Simulation summary

DFT (r2SCAN) run on CrN in P63/mmc, on the lattice of MoN finished: density of states within about 0.2 eV of the Fermi level = 0.247 states/eV per atom, spin polarisation near the Fermi level = 64.48 %, largest spin moment on one atom = 3.037 μB [measured: unstrained CrN (orthorhombic, Pnma): ordered moment = 2.4 μB (for Cr)]
DFT (PBEsol) run on Al2PAs in P3m1, +1.2% shear strain between [1-100] and [0001] (remark: without LO-TO splitting) finished: top optical phonon = 412 cm⁻¹
DFT (PBE) run on CsLaSeTe in #25 finished: volume = 53.9 Å³ per atom
HSE06@PBE run on ordered Mg0.5Zn0.5O in #160, at 12 GPa finished: calculated smallest direct gap = 3.633 eV [measured: Mg0.5Zn0.5O (alloy, P63mc): band gap = 4.5 eV (film)]
DFT (PBEsol) run on zirconium oxysulfide in #115, at 5 GPa finished: calculated smallest direct gap = 1.469 eV
DFT (PBEsol) run on MnNi6Pt5 in #123, +1% biaxial strain in the (001) plane finished: net moment = 0.72 μB per atom
GW (G0W0@PBE) run on ordered Si0.5Ge0.5 in #40, +4.5% shear strain between [001] and [010] finished: calculated smallest direct gap = 0.426 eV
RPBE run on CaCdSn2 in #123, +2.4% biaxial strain in the (001) plane finished: density of states within about 0.2 eV of the Fermi level = 0.416 states/eV per atom
DFT (PBEsol) run on Ag2Si2Sr in #139, +2% biaxial strain in the (001) plane finished: lowest optical phonon at the zone centre (negative if imaginary) = 78.32 cm⁻¹
RPBE run on C4Sn3Zr in #215, +1.5% uniaxial strain along [001], other dimensions held (remark: doubtful) finished: hole mass (harmonic mean over directions) = 0.724 m_e
PBEsol+D3(BJ) run on Sn2SSe2Te in P3m1, +1% biaxial strain in the (0001) plane finished: density of states within about 0.2 eV of the Fermi level = 0.217 states/eV per atom
mBJ run on manganese phosphorus trisulfide in #12, -4.5% uniaxial strain along [100] finished: largest spin moment on one atom = 4.331 μB [measured: unstrained MnPS3 (monoclinic layered, antiferromagnetic, C2/m): ordered moment = 4.43 μB (for Mn, neutron powder diffraction)]
PET-OMat-S (machine-learned potential) run on NiPtSi4Ti2 in #6, +0.5% biaxial strain in the (001) plane finished: energy relative to the unstrained cell = 0.406 meV/atom, mean in-plane stress, positive in tension = 0.901 GPa
WC run on LiIn in P4/mmm finished: density of states within about 0.2 eV of the Fermi level = 0.290 states/eV per atom, mean Fermi velocity = 11.90 10⁵ m/s
DFT (PBEsol) run on Al3B2InN6 in #1 finished: energy of formation = -1.04 eV per atom
DFT (PBE) run on Ge2MoSi2W in #99, +1% uniaxial strain along [110], other dimensions held finished: mean distance to the nearest neighbour = 2.644 Å, shortest distance from Si to its first shell of neighbours = 2.631 Å, longest distance from Si to its first shell of neighbours = 2.769 Å
PET-OMat-S (machine-learned potential) run on MoN2V in #187 finished: energy of formation = -0.71 eV per atom
DFT (PBEsol) run on MnPPt in #216 finished: density = 9.676 g/cm³, mean distance to the nearest neighbour = 2.502 Å, lattice constant a = 5.778 Å, mean distance from the P site to its 4 nearest neighbours = 2.502 Å
DFT (PBEsol) run on lonsdaleite germanium, +3.6% biaxial strain in the (0001) plane finished: volume = 24.4 Å³ per atom [measured: unstrained Ge (Fd-3m): volume = 22.63 Å³/atom (diffraction)]
GFN1-xTB (tight binding) run on In3P2As in Cm, -2% biaxial strain in the (001) plane finished: energy relative to the unstrained cell = 6.683 meV/atom, mean in-plane stress, positive in tension = -1.973 GPa
PW91 run on AlO4ScZn in #160, -3% biaxial strain in the (0001) plane, other dimensions held finished: calculated smallest direct gap = 3.518 eV
DFT (PBEsol) run on ordered In0.5Al0.5N in #8 (remark: doubtful: it includes the strain energy of another functional's geometry) finished: energy of formation = -0.70 eV per atom
MACE-MPA-0 (machine-learned potential) run on BiTiO3 in R3m finished: lowest optical phonon at the zone centre (negative if imaginary) = 98.12 cm⁻¹
PBE+D3(BJ) run on S2Te2VW in #187 finished: density of states within about 0.2 eV of the Fermi level = 0.385 states/eV per atom, spin polarisation near the Fermi level = -35.25 %, largest spin moment on one atom = 0.645 μB
RPBE run on CoMnNiPd in #25 finished: density of states within about 0.2 eV of the Fermi level = 0.756 states/eV per atom, mean Fermi velocity = 2.978 10⁵ m/s, spin polarisation near the Fermi level = -41.81 %, largest spin moment on one atom = 3.303 μB
SevenNet-l3i5 (machine-learned potential) run on Ga6BSi2 in P-62m finished: lowest optical phonon at the zone centre (negative if imaginary) = -51.34 cm⁻¹
rigid-ion Morse (force field) run on CuScO2 in P-6m2 finished: volume = 11.1 Å³ per atom [measured: CuScO2 (P63/mmc): volume = 12.77 Å³/atom (50 K, diffraction)]
mBJ run on Ba2LaNbO6 in C2/m, -2.4% biaxial strain in the (010) plane, other dimensions held finished: calculated smallest direct gap = 4.251 eV
DFT (PBEsol) run on barium zinc fluoride in #166, at 15 GPa finished: density = 6.388 g/cm³, mean distance to the nearest neighbour = 2.122 Å, shortest distance from Ba to its first shell of neighbours = 2.463 Å, longest distance from Ba to its first shell of neighbours = 2.878 Å, change in volume = -18.54 %
DFT (PBEsol) run on ordered Ge0.5Si0.5O2 in #65 finished: lowest optical phonon at the zone centre (negative if imaginary) = 181.5 cm⁻¹
DFT (PBEsol) run on LaMnZn2 in P4/mmm, -2.25% biaxial strain in the (001) plane finished: net moment = 0.82 μB per atom
DFT (PBEsol) run on CoMo in #221, on the lattice of WMo finished: mean distance to the nearest neighbour = 2.719 Å, mean distance from the Co site to its 8 nearest neighbours = 2.719 Å